Ti<sub>8</sub>AgPdZn<sub>2</sub> in I4/mmm, No. 139 (-1% [001] uniaxial strain) was studied in r²SCAN, where its density of states within about 0.4 eV of the Fermi level equals 0.660 states/eV per atom, its energy relative to the unstrained cell equals 0.317 meV/atom and its uniaxial stress, positive in tension equals -0.571 GPa.
Within PET-OMat-S (machine-learned potential), La4Pb2O in I4/mmm (-3.6% uniaxial strain along [100]) is found to have a volume of 30 Å³/atom.
Within LAK, Mn<sub>2</sub>NiMg<sub>3</sub> in P4/mmm, No. 123 is found to have a net magnetic moment of 1.3 μB/atom.
Within HSE, Pb<sub>2</sub>CdSnS<sub>4</sub> in R3m, No. 160 is found to have a volume of 24 Å³/atom.
Within MACE-MPA-0 (machine-learned potential), K2HfTaO6 in P4/mmm (remark: without LO-TO splitting) is found to have a highest zone-center phonon frequency of 730 cm-1.
Within r²SCAN, LuVPO in Pmma, No. 51 (remark: doubtful) is found to have a mean electron effective mass of 0.87 m_e.
Within PBEsol+DMFT, VRuCoGa in F-43m is found to have a largest lasting moment of a d shell in the paramagnet of 0.616 μB, a largest instantaneous moment of a d shell of 1.801 μB and a mass enhancement of the quasiparticles of 1.775.
Within HSE, yttrium sulfide in P-3m1, No. 164 is found to have a calculated band gap of 2.7 eV. In experiments on Y2S3 (monoclinic, P21/m), the band gap is 2.58 eV.
Within r²SCAN, Mg3BeZn2S6 in Cm is found to have a hole mass (harmonic mean over directions) of 0.782 m_e.
Within SevenNet-0+D3(BJ) (machine-learned potential), LiLuF4 in I41/a (started as I41/a) is found to have a formation energy of -3.8 eV/atom.
C<sub>28</sub>H<sub>14</sub>F<sub>2</sub>N<sub>4</sub> in P-1, No. 2 was studied in rVV10 (remark: without LO-TO splitting), where its highest zone-center phonon frequency equals 3128 cm-1.
Within vdW-DF-cx, Mn<sub>2</sub>Pt<sub>3</sub>Au<sub>3</sub> in Pmmm, No. 47 is found to have a calculated band gap of 0.0 eV.
LaPd3B in Pm-3m (on the lattice of YbPd3B) was studied in HISS, where its density of states within about 0.2 eV of the Fermi level equals 0.647 states/eV per atom.
Within r²SCAN, Sr<sub>2</sub>Ge<sub>3</sub>O<sub>8</sub> in C2/m, No. 12 (remark: doubtful) is found to have a hole mass (harmonic mean over directions) of 2.806 m_e.
CoNi<sub>2</sub>In<sub>3</sub> in P-3m1, No. 164 was studied in GGA-PBEsol, where its transverse speed of sound in a polycrystal equals 1.961 km/s and its elastic Debye temperature equals 268.2 K.
Within GGA-PBEsol, Ca<sub>2</sub>Co<sub>2</sub>N<sub>3</sub> in C2/m, No. 12 (remark: doubtful) is found to have a density of states within about 0.2 eV of the Fermi level of 0.670 states/eV per atom, a spin polarisation near the Fermi level of -16.79 % and a largest spin moment on one atom of 0.435 μB.
NiTaF<sub>6</sub> in I4/mmm, No. 139 was studied in r²SCAN (remark: doubtful: this method may have relaxed the cell to another structure than the given one), where its density of states within about 0.4 eV of the Fermi level equals 0.684 states/eV per atom and its spin polarisation near the Fermi level equals -76.44 %.
Within DFT-LDA, Zr<sub>2</sub>CoPtCu<sub>2</sub>In<sub>2</sub> in P-4m2, No. 115 (remark: doubtful: it includes the strain energy of another functional's geometry) is found to have a formation energy of -0.4 eV/atom.
Within HSE06+D3, carbon dioxide in Pbcn, No. 60 is found to have a volume of 16 Å³/atom. In the lab, CO2 (Pa-3) shows a volume of 14.82 Å³/atom (150 K, diffraction).
Within r2SCAN-L, Ba2In2P2O in I4/mmm is found to have a volume of 25 Å³/atom.
Within GGA-PBEsol, Sc<sub>4</sub>Ag<sub>2</sub>HgAl in R-3m, No. 166 is found to have an elastic constant C33 of 164.3 GPa, an elastic constant C44 of 29.90 GPa, a Poisson's ratio (Hill average) of 0.339, a longitudinal speed of sound in a polycrystal of 4.485 km/s, a transverse speed of sound in a polycrystal of 2.213 km/s and an elastic Debye temperature of 273.7 K.
LaSnAgN in Cmcm, No. 63 was studied in r²SCAN, where its density equals 7.878 g/cm³, its mean distance to the nearest neighbour equals 2.541 Å, its lattice constant a equals 3.441 Å, its lattice constant b equals 18.37 Å, its lattice constant c equals 5.062 Å and its mean distance from the Sn site to its 4 nearest neighbours equals 2.444 Å.
AgFeP in P4/nmm (at 1.5 GPa) was studied in PBEsol+DMFT, where its largest lasting moment of a d shell in the paramagnet equals 0.117 μB, its largest instantaneous moment of a d shell equals 1.668 μB and its mass enhancement of the quasiparticles equals 1.294.
Within HSE, BaCuSb in P6<sub>3</sub>/mmc, No. 194 (+1% equibiaxial strain in (10-10)) (remark: doubtful: so small a gap may close between the k-points) is found to have a calculated band gap of 0.1 eV.
Within GFN1-xTB (tight binding), Cu<sub>8</sub>Ru in I4/mmm, No. 139 is found to have an elastic constant C44 of 36.51 GPa, a Poisson's ratio (Hill average) of 0.380, a longitudinal speed of sound in a polycrystal of 3.616 km/s, a transverse speed of sound in a polycrystal of 1.589 km/s and an elastic Debye temperature of 221.8 K.
NiTa<sub>2</sub>Cl<sub>12</sub> in P-1, No. 2 (-1.2% [100] uniaxial strain) was studied in rVV10, where its volume equals 24 Å³/atom.
TiPdNiAl in P-6m2, No. 187 (-1% equibiaxial strain in (10-10)) was studied in r²SCAN, where its calculated band gap equals 0.0 eV.
W3Se2Te4 in P-6m2 was studied in HSEsol, where its calculated smallest direct gap equals 0.725 eV.
Within r2SCAN+rVV10, V<sub>3</sub>S<sub>2</sub>Te<sub>4</sub> in P3m1, No. 156 (AFM, alternating (11-20) planes) (remark: doubtful: it includes the strain energy of another functional's geometry) is found to have an energy relative to the ferromagnetic start of 85.83 meV per V atom.
NiAu<sub>4</sub>Cu<sub>3</sub> in Pmmm, No. 47 was studied in r²SCAN, where its volume equals 14 Å³/atom.
Within r²SCAN, Hf<sub>4</sub>CrC<sub>2</sub>N<sub>3</sub> in I4mm, No. 107 (remark: not the ground state) is found to have a formation energy of -1.4 eV/atom.
Zr<sub>2</sub>HfCu<sub>3</sub> in P4/mmm, No. 123 was studied in HSE, where its calculated band gap equals 0.0 eV.